Curie-Weiss temperature: calculated and measured

Ba2YOsO6 (Fm-3m)
- calculated, DFT-r2SCAN: -379 K
- experiment: -700 K (double perovskite)

MgCr2O4 (Fd-3m)
- calculated, DFT-r2SCAN: -196 K
- experiment: -350 K
- experiment: -400 K
- experiment: -346 K (from the magnetic susceptibility)

Mn3(BO3)2 (Pnnm)
- calculated, r2SCAN+U: -106 K
- experiment: -185 K (kotoite, polycrystal, magnetic susceptibility)

CsMnI3 (P63/mmc)
- calculated, r2SCAN+U+rVV10: -97 K
- experiment: -165 K (Curie-Weiss fit above 190 K, magnetic susceptibility)